Pt2AgB (space group Cmcm) / r2SCAN / interband part of Im ε(ω) at a photon energy of 3 eV 13 / interband part of Im ε(ω) at a photon energy of 5 eV 5.5
Co1 K1 O2 (space group P4/nmm, No. 129) / r²SCAN+U / valence-band separation E<sub>v1</sub> − E<sub>v2</sub> within the VBM spin channel 0.43 eV
Br4 In1 K2 Na1 (space group P2/m, No. 10) / HSE06 / theoretical VBM–CBM gap 3.6 eV
La3 O7 Os1 (space group Cmcm, No. 63) / r2SCAN / max. atomic-sphere spin moment m<sub>s</sub> 1.31 μB / energy by which the best altermagnetic configuration is favored over the best non-altermagnetic one -2.4 meV per magnetic atom [measured: ordered moment = 1.7 μB (orthorhombic ordered defect-fluorite variant, for Os, neutron powder diffraction)]